crystal; symmetry; case; theory; remark; result; expt.
SnGeO4(010) surface; Cmmm; 13.1 Å slab; RPBE; doubtful: it includes the strain energy of another functional's geometry; surface formation energy 0.7 J m-2; -
Ti4Si3Ge; Fmmm; neutral Ti vacancy (site 2 of 2), 32-atom cell; AM05; -; mean density of states in a window of roughly ±0.4 eV centred on EF 0.696 states/eV per atom; -
chalcopyrite CdSnAs2; I-42d; (110) surface, 4.3 Å film; DFT (PBEsol); -; ionization potential (IP) 5.3 eV; -
ZrSi2; -; slab model of the (110) surface, t ≈ 7 Å, outermost Zr atoms replaced with Ti; DFT (PBEsol); doubtful; mean density of states in a window of roughly ±0.2 eV centred on EF 0.403 states/eV per atom; -
CrOCl; Pmmn; sheet, 1 layer; r²SCAN+rVV10; -; cleavage energy Ecl 0.2 J m-2; -
baddeleyite-type NbNO; P21/c; Cl substituting for O, 1 in 8; DFT (PBEsol); -; substitutional energy 4.4 eV; -
I-Cu2WS4; -; 2D sheet, 3L; PBE+D3(BJ); -; EA 4.2 eV; -
CrPS4; C2/m; -; r²SCAN+rVV10; -; "a 10.88 Å; unit-cell parameter b 7.269 Å; c-axis length 6.153 Å"; a = 10.857, b = 7.248, c = 6.142 Å (powder X-ray diffraction, on the paper's own axes)
Li4AgCl5; R-3m; -; mBJ; -; "theoretical largest spacing between adjacent energy levels near the Fermi level 4.604 eV; theoretical highest occupied to lowest unoccupied eigenvalue gap 4.604 eV"; -
Cd2HgSTe2; P3m1; -; DFT (PBEsol); -; theoretical highest occupied to lowest unoccupied eigenvalue gap 0.000 eV; -
MgHf2N3I; P4/mmm; Bi substituting for Mg, 1 in 4; DFT (PBEsol); doubtful: it includes the strain energy of another functional's geometry; substitutional energy 6.4 eV; -
SnSi4C5; R3m; neutral vacant C site (site 4 of 5), vs. pure elements, 40 atoms/cell; r2SCAN meta-GGA; doubtful: it includes the strain energy of another functional's geometry; E_form 0.2 eV; -